{"compound": "Ba₃LaInW₂O₁₂", "space_group": "R3m", "method": "r2SCAN", "computed rate of change of the minimum vertical gap with the natural logarithm of volume [eV]": -4.85, "bulk modulus −V(∂P/∂V) [GPa]": 131}
{"compound": "Ba₃NiSb₂O₉", "space_group": "P3̄m1", "method": "r2SCAN+U", "computed rate of change of the minimum vertical gap with the natural logarithm of volume [eV]": -5.43, "fractional change in magnetic moment per fractional change in volume": -0.01, "bulk modulus −V(∂P/∂V) [GPa]": 141}
{"compound": "delta-GaSe", "space_group": "P63mc", "observed": "GaSe (P-6m2): bulk modulus = 35.5 GPa (synchrotron X-ray diffraction in a diamond anvil cell)", "method": "r2SCAN+rVV10", "computed rate of change of the minimum vertical gap with the natural logarithm of volume [eV]": 1.09, "bulk modulus −V(∂P/∂V) [GPa]": 26.6}
{"compound": "SiNF", "space_group": "Pmn2₁", "method": "r2SCAN+rVV10", "computed rate of change of the minimum vertical gap with the natural logarithm of volume [eV]": -0.92, "bulk modulus −V(∂P/∂V) [GPa]": 47.8}
{"compound": "V₃Mo(PO₄)₆", "space_group": "P1", "method": "r2SCAN+U", "computed rate of change of the minimum vertical gap with the natural logarithm of volume [eV]": -0.88, "fractional change in magnetic moment per fractional change in volume": 0.49, "bulk modulus −V(∂P/∂V) [GPa]": 61.6}
{"compound": "CuAu₂InO₆", "space_group": "C2/c", "method": "r2SCAN+rVV10", "computed rate of change of the minimum vertical gap with the natural logarithm of volume [eV]": 3.10, "bulk modulus −V(∂P/∂V) [GPa]": 62.0}
{"compound": "lead sulfite", "space_group": "Pnma", "method": "r2SCAN", "computed rate of change of the minimum vertical gap with the natural logarithm of volume [eV]": -3.99, "bulk modulus −V(∂P/∂V) [GPa]": 58.8}
{"compound": "olivine-type Ca₂GeS₄", "method": "r2SCAN+rVV10", "computed rate of change of the minimum vertical gap with the natural logarithm of volume [eV]": -0.70, "bulk modulus −V(∂P/∂V) [GPa]": 45.4}
{"compound": "Te₂Se", "space_group": "R3m", "method": "r2SCAN+rVV10", "computed rate of change of the minimum vertical gap with the natural logarithm of volume [eV]": 1.79, "bulk modulus −V(∂P/∂V) [GPa]": 26.0}
{"compound": "ordered Cs₀.₅K₀.₅C", "space_group": "Pnma", "method": "r2SCAN", "computed rate of change of the minimum vertical gap with the natural logarithm of volume [eV]": 0.36, "bulk modulus −V(∂P/∂V) [GPa]": 19.4}
{"compound": "CoCr₃(PO₄)₄", "space_group": "Pm", "method": "r2SCAN+U", "computed rate of change of the minimum vertical gap with the natural logarithm of volume [eV]": -1.99, "fractional change in magnetic moment per fractional change in volume": 0.05, "bulk modulus −V(∂P/∂V) [GPa]": 83.6}
{"compound": "C₁₇H₁₇NO", "space_group": "P2₁", "method": "r2SCAN+rVV10", "computed rate of change of the minimum vertical gap with the natural logarithm of volume [eV]": 1.65, "bulk modulus −V(∂P/∂V) [GPa]": 12.3}
{"compound": "NiTi₂O₅", "space_group": "C2/c", "method": "r2SCAN+U", "computed rate of change of the minimum vertical gap with the natural logarithm of volume [eV]": 1.28, "fractional change in magnetic moment per fractional change in volume": 0.05, "bulk modulus −V(∂P/∂V) [GPa]": 192}
{"compound": "lithium triniobate", "space_group": "P2₁/c", "method": "r2SCAN", "computed rate of change of the minimum vertical gap with the natural logarithm of volume [eV]": -0.78, "bulk modulus −V(∂P/∂V) [GPa]": 106}
{"compound": "LaBiS3", "space_group": "P21/m", "method": "r2SCAN+rVV10", "computed rate of change of the minimum vertical gap with the natural logarithm of volume [eV]": -1.05, "bulk modulus −V(∂P/∂V) [GPa]": 63.5}
{"compound": "PdAuF₆", "space_group": "P1̄", "method": "r2SCAN", "computed rate of change of the minimum vertical gap with the natural logarithm of volume [eV]": 0.02, "fractional change in magnetic moment per fractional change in volume": 0.09}